* AlB2-type CrB$_{2}$: r2SCAN meta-GGA shear modulus 198 GPa, Young's modulus E 460 GPa [experimental value: shear modulus = 175 GPa (single crystal, 300 K, rectangular parallelepiped resonance), Young's modulus = 540 GPa]
* tetragonal Zn$_{2}$TeS in I$\bar{4}$2d, no. 122: r2SCAN+rVV10 D$_{calc}$ 5.16 g/cc, energy relative to competing phases 37 meV/atom, E$_{coh}$ per atom 2.95 eV atom⁻¹
* orthorhombic intermetallic Ca$_{3}$RhBi$_{3}$ in Immm, no. 71: r2SCAN meta-GGA volume per atom 29.1 A^3/atom
* trigonal BaIn$_{2}$Ge$_{6}$As$_{2}$(10$\bar{1}$3) surface in P$\bar{3}$m1, no. 164: r2SCAN meta-GGA E$_{surf}$ 0.70 J/m2
* orthorhombic V$_{4}$CP$_{2}$ in Pbam, no. 55: r2SCAN meta-GGA volume per atom 12.1 A^3/atom
* Li2SnF6 in P42/mnm: r2SCAN+U+rVV10 bulk modulus K 59 GPa
* Sn3MoO6 in P21/c: r2SCAN+rVV10 volume per atom 15.1 A^3/atom
* As4Te4 in P-1, no spin: r2SCAN+rVV10 volume per atom 30.4 A^3/atom
* monoclinic gold chromium tin telluride AuCrSnTe$_{5}$ in P2$_{1}$/m, no. 11: r2SCAN+rVV10 largest local moment 3.09 μ_B, saturation magnetic polarisation J$_{s}$ 0.00 T, modulus of the electron spin polarization P(E$_{F}$) 0.00 %, magnetic energy difference ΔE = E$_{other}$ − E$_{FM}$ (lowest-energy other order) -20 meV per magnetic atom
* trigonal lithium vanadium oxide Li$_{2}$VO$_{2}$ in P$\bar{3}$m1, no. 164: r2SCAN+U net spin moment 0.00 μ_B/atom
* tetragonal BeSiSb$_{2}$ in I$\bar{4}$2d, no. 122: r2SCAN+rVV10 volume per atom 24.3 A^3/atom
* hexagonal manganese rhodium antimonide MnRh$_{3}$Sb$_{4}$ in P6$_{3}$/mmc, no. 194: r2SCAN+rVV10 D$_{calc}$ 8.93 g/cc, energy relative to competing phases 134 meV/atom, E$_{coh}$ per atom 4.39 eV atom⁻¹, N(E$_{F}$) 0.55 per eV per atom
* trigonal aluminum nitride Al$_{2}$N in P3, no. 143: r2SCAN meta-GGA D$_{calc}$ 2.99 g/cc, energy relative to competing phases 89 meV/atom, E$_{coh}$ per atom 4.99 eV atom⁻¹, N(E$_{F}$) 0.16 per eV per atom
* triclinic barium bismuth copper fluoride BaBiCuF$_{7}$ in P1, no. 1: r2SCAN meta-GGA formation energy per atom -2.84 eV atom⁻¹
* tetragonal intermetallic LiFe$_{2}$Pd$_{3}$Al$_{6}$ in P4mm, no. 99: r2SCAN meta-GGA volume per atom 13.3 A^3/atom
* cubic magnesium selenide MgSe in P$\bar{4}$3m, no. 215: r2SCAN meta-GGA formation energy per atom -1.32 eV atom⁻¹ [experimental value: MgSe (phase not stated): formation enthalpy = -272.9 kJ/mol]
* trigonal KMgCoFe$_{3}$O$_{8}$ in P3, no. 143: HSE06 hybrid DFT theoretical minimum direct band gap 2.62 eV, D$_{calc}$ 4.00 g/cc, energy relative to competing phases 86 meV/atom
* rhombohedral MgSiN$_{2}$ in R$\bar{3}$m, no. 166: r2SCAN meta-GGA D$_{calc}$ 3.98 g/cc, energy relative to competing phases 291 meV/atom, E$_{coh}$ per atom 5.07 eV atom⁻¹ [experimental value: MgSiN2 (Pna21): density = 3140 kg/m³ (ceramic, 300 K)]
* hexagonal intermetallic MoCo$_{3}$Ni$_{3}$ in P6$_{3}$/mmc, no. 194: r2SCAN meta-GGA net spin moment 0.96 μ_B/atom
* Ga5Ge3 in P2/m, no spin: r2SCAN meta-GGA D$_{calc}$ 5.49 g/cc, E$_{coh}$ per atom 3.19 eV atom⁻¹, N(E$_{F}$) 0.183 per eV per atom
* tetragonal Cu$_{2}$CdSiS$_{4}$ in I$\bar{4}$2m, no. 121: AFQMC on cohesion (with the RPA's size correction) AFQMC atomization energy per atom 3.83 eV atom⁻¹, correlation share of E$_{coh}$ 45 %
* YCo3Si in P4/nmm: r2SCAN meta-GGA (remark: the magnetic order is undecided) net spin moment 0.59 μ_B/atom
* orthorhombic yttrium carbide YC in Pnma, no. 62: r2SCAN+rVV10 formation energy per atom -0.43 eV atom⁻¹
* orthorhombic titanium manganese nickel silicide Ti$_{2}$MnNiSi$_{2}$(0 2 1) surface in Pmn2$_{1}$, no. 31: r2SCAN+rVV10 E$_{surf}$ 2.64 J/m2